Simulation summary

In experiments on ZnS (F-43m), the highest zone-centre phonon is 278 cm⁻¹ (at 16 K, by Raman scattering). PBEsol gives 9R-zinc sulfide (R3m, rhombohedral) (remark: without LO-TO splitting) a maximum zone-center phonon frequency (no LO-TO splitting) of 337 cm-1.

PBEsol predicts that cubic Ba₂FeTaO₆ (barium iron tantalate) (Fm3̄m, cubic) (remark: not the ground state) has a maximum spin magnetic moment on a single atom of 3.910 μB.

PBEsol predicts that orthorhombic MoW₂ (Fmmm, orthorhombic) has a density of states within about 0.2 eV of the Fermi energy of 0.513 states/eV per atom, a Fermi-surface average of vF of 7.635 10⁵ m/s, an orientationally averaged unscreened plasma frequency of 7.847 eV and a ρ0λ averaged over transport directions of 7.405 10⁻¹⁶ Ω m².

r²SCAN+D3(BJ) gives ScSb3SeTe5 (R3m) (remark: without LO-TO splitting) a maximum zone-center phonon frequency (no LO-TO splitting) of 237 cm-1.